First-principles data

Within r2SCAN, monoclinic Ca2LaSbO6 (Pc) (treated as non-magnetic) is found to have an average volume per atom of 14 Å³/atom.

hexagonal Ti10Si3As3 (P-62m) was studied in r2SCAN, where its average volume per atom equals 16 Å³/atom.

Within r2SCAN, K2Al2Sb2O7 (P-3m1) is found to have an average volume per atom of 17 Å³/atom. In experiments on it, the volume is 17.00 Å³/atom (293 K, diffraction).

monoclinic Cu2HgSnTe3Se (Cm) was studied in HSEsol, where its average volume per atom equals 28 Å³/atom.

Within r2SCAN, orthorhombic Bi2TiO5 (Cmc21) is found to have an average volume per atom of 16 Å³/atom.

tetragonal ordered GaSb0.5P0.5 (P-4m2) was studied in r2SCAN+rVV10, where its average volume per atom equals 24 Å³/atom.

Within r2SCAN, Cu3Au-type HfRh3 is found to have an average volume per atom of 15 Å³/atom. As measured, it has a volume of 14.96 Å³/atom (diffraction).

Within r2SCAN, rhombohedral silicon phosphide (R3m) is found to have an average volume per atom of 22 Å³/atom. Measurements on SiP (Cmc21) find a volume of 20.64 Å³/atom (293 K, diffraction).

Within HSE06, rhombohedral ordered Ba0.6Sr0.4Cl2 (R-3m) is found to have an average volume per atom of 31 Å³/atom.

YMnPb2 (Pbam) was studied in r2SCAN, where its average volume per atom equals 25 Å³/atom.

Within r2SCAN, Zr3Te4 (Cmmm) is found to have an average volume per atom of 28 Å³/atom.

tetragonal RbK(OH)2 (I4/m) was studied in r2SCAN+rVV10, where its average volume per atom equals 14 Å³/atom.

Within r2SCAN, orthorhombic Nb3AlC (Cmcm) is found to have an average volume per atom of 15 Å³/atom.

Co2C (Pnnm) was studied in r2SCAN, where its average volume per atom equals 9 Å³/atom. As measured, it has a volume of 9.38 Å³/atom (diffraction).

monoclinic BaLaF5 (C2/c) was studied in r2SCAN+rVV10, where its average volume per atom equals 16 Å³/atom.

Within r2SCAN+rVV10, tellurantimony (antimony(III) telluride) is found to have an average volume per atom of 33 Å³/atom. When it is measured, the volume is 31.24 Å³/atom (diffraction).

orthorhombic Ni2PbGe (Pbcm) was studied in r2SCAN, where its average volume per atom equals 16 Å³/atom.

tetragonal CeNiGa6 (P4/mmm) was studied in r2SCAN, where its average volume per atom equals 18 Å³/atom.

Within r2SCAN+rVV10, hexagonal yttrium nitride (P63/mmc) is found to have an average volume per atom of 17 Å³/atom. Measurements on YN (Fm-3m) find a volume of 14.65 Å³/atom (diffraction).

NiAuSn (P63/mmc) was studied in r2SCAN, where its average volume per atom equals 17 Å³/atom.

AlTiN2 (P4/mmm) was studied in r2SCAN, where its average volume per atom equals 9 Å³/atom.

Within r2SCAN, monoclinic Ho5Ir2O12 (C2/m) is found to have an average volume per atom of 13 Å³/atom.

Within r2SCAN+U, BaDy2NiO5 (Immm) is found to have an average volume per atom of 14 Å³/atom. Measurements on it find a volume of 13.75 Å³/atom (diffraction).

orthorhombic Y3Ni3Ga8 (Immm) was studied in r2SCAN, where its average volume per atom equals 17 Å³/atom.